Bi4Cu4S9 (Pnma): calculated and measured properties

Volume
- calculated, DFT (r2SCAN): 21.38 Å³/atom
- lab: 21.58 Å³/atom (diffraction)

Density
- calculated, DFT (r2SCAN): 6.3 g/cm³
- lab: 6.238 g/cm³ (single crystal, X-ray density, X-ray diffraction)